Computed values

We ran DFT-PBE on LiCuHBr (space group R3m) and found that its bulk elastic modulus is 28 GPa.
We ran PET-OMAD-S (machine-learned potential) on hollandite-type RbRu4O8 (+2.4% biaxial strain parallel to (001)) and found that its volume per atom is 12.4 Å³/atom.
When As1 Au1 Bi1 Cl1 (space group R3m) is calculated with MACE-MPA-0 (machine-learned potential) (remark: doubtful: it relaxed to a cell whose proportions differ from the given one's by over 8%), the volume per atom is 30.8 Å³/atom.
When ordered Hf0.75Zr0.25S1.25Se0.75 (space group Pm) (uniaxial [100] strain of +4.5%) is calculated with PBE+D3(BJ), the electron band mass is 0.47 m₀.
When FeNi4 (space group C2/m) (+1.6% uniaxial strain along [100], other dimensions held) is calculated with CHGNet 0.3.0 (machine-learned potential), the strain energy is 1.731 meV per atom and the uniaxial normal stress (compression negative) is 3.270 GPa.
When Al2 Ga1 N3 (space group Cm) is calculated with DFT-PBEsol, the computed lowest direct band-gap energy E_dir is 3.270 eV. When Al2 Ga1 N3 (alloy, P63mc) is measured, the band gap is 4.87 eV (film, optical transmittance and reflectance).
We ran DFT-PBE on Ag3 Cd1 Ni1 Se4 (space group P-43m) (uniaxial [001] strain of +0.5%) and found that its volume per atom is 25.4 Å³/atom.
When O3 Sr1 Zr1 (space group Imma) is calculated with rigid-ion Morse (force field), the volume per atom is 14.1 Å³/atom. Experiment gives O3 Sr1 Zr1 (Pnma) a volume of 13.79 Å³/atom (diffraction).